DFT results

With DFT-r2SCAN, we obtain for AgCu3 (P4/mmm) a cell volume per atom of 13.0 A^3/atom.

Calculations on AlBPSb (P3m1) with PBEsol+D3 yield a cell volume per atom of 19.3 A^3/atom.

With r²SCAN+D3(BJ), we obtain for HfPt4S4Se6 (Cm) a cell volume per atom of 21.5 A^3/atom.

As measured, PbPt3 (Pm-3m) has a volume of 16.71 Å³/atom (diffraction). With DFT-r2SCAN, we obtain for L12 PbPt3 (Pm-3m) a cell volume per atom of 17.1 A^3/atom.